DFT results

Formula & Space group & System & Method & Remark & Highest zone-center phonon [cm⁻¹] & measured \\
\hline
ZrTiS₄ & P3m1 & -0.75% [11-20] uniaxial strain & PBE+D3(BJ) & without LO-TO splitting & 367 & - \\
NiPtCo₂Fe₄ & C2/m & - & EAM (force field) & without LO-TO splitting & 290 & - \\
ReTaB₄ & P-6m2 & - & SevenNet-l3i5 (machine-learned potential) & without LO-TO splitting & 915 & - \\
rock-salt lanthanum phosphide & Fm-3m & - & DFT-PBE & without LO-TO splitting & 157 & - \\
Ce2ZrO6 & Immm & - & DFT-PBE & without LO-TO splitting & 568 & - \\
1T-hafnium disulfide & - & shear strain of +1.5% between the [1-100] and [0001] directions & PBE+D3(BJ) & without LO-TO splitting & 333 & unstrained HfS2 (1T, P-3m1): highest zone-centre phonon = 337.4 cm⁻¹ (single crystal, 300 K, Raman scattering) \\
WHfO₅ & Pmn2₁ & - & DFT-PBEsol & without LO-TO splitting & 972 & - \\
lead zirconate & Pm-3m & constrained to the PbTiO₃ lattice & DFT-PBEsol & without LO-TO splitting & 799 & - \\
Hg₄CdS₅ & R3m & - & Stillinger-Weber (force field) & without LO-TO splitting & 368 & - \\
AlIn₂PSb₂ & P3m1 & - & PBE+D4 & without LO-TO splitting & 414 & - \\
CuAu-ordered Ga₂PAs & P-4m2 & (001) biaxial strain, ε = +1% & DFT-PBE & without LO-TO splitting & 326 & - \\
cubic lutetium dihydride & - & - & DFT (r2SCAN) & without LO-TO splitting & 1225 & highest zone-centre phonon = 1200 cm⁻¹ (powder, Raman spectroscopy) \\
AgLiBrI & R3m & - & MACE-MPA-0 (machine-learned potential) & without LO-TO splitting & 189 & - \\
BAlAsSb & Pm & - & SevenNet-0 (machine-learned potential) & without LO-TO splitting & 596 & - \\
boron arsenide & P-6m2 & - & GFN1-xTB (tight binding) & without LO-TO splitting & 867 & BAs (zinc blende, F-43m): highest zone-centre phonon = 698 cm⁻¹ (single crystal, 294 K, Raman spectroscopy) \\
hexagonal Li3P & P63/mmc & +0.5% biaxial strain in the (11-20) plane & MACE-MPA-0+D3(BJ) (machine-learned potential) & without LO-TO splitting & 496 & - \\
ZrMoS2 & Pmm2 & - & MACE-MPA-0 (machine-learned potential) & without LO-TO splitting & 307 & - \\
tungsten disilicide & P4/mmm & constrained to the FeSi₂ lattice & DFT-PBEsol & without LO-TO splitting & 731 & WSi2 (I4/mmm): highest zone-centre phonon = 450 cm⁻¹ (film, Raman scattering) \\
epsilon-iron monosilicide & P2₁3 & -2% [001] uniaxial strain & DFT-PBE & without LO-TO splitting & 477 & unstrained FeSi (cubic B20, P213): highest zone-centre phonon = 454 cm⁻¹ (single crystal, 4 K, far-infrared reflectivity) \\
ZrPtS2Se2 & - & sheet, -0.75% biaxial strain in its plane & GFN1-xTB (tight binding) & doubtful: the cells may differ in a second way, such as a distortion that only some of them made, so their differences needn't come from the stated change; without LO-TO splitting & 357 & - \\
BaPbRu2O6 & I-42m & - & SevenNet-l3i5 (machine-learned potential) & without LO-TO splitting & 531 & - \\
ZnCuS₂ & P3m1 & - & DFT-PBE & without LO-TO splitting & 311 & - \\
LaCs₃Br₆ & Fm-3m & - & SevenNet-l3i5 (machine-learned potential) & without LO-TO splitting & 163 & - \\
rutile germanium dioxide & - & at 10 GPa & DFT-PBEsol & without LO-TO splitting & 869 & GeO2 (rutile-type, P42/mnm) at ambient pressure: highest zone-centre phonon = 873 cm⁻¹ (300 K, micro-Raman spectroscopy) \\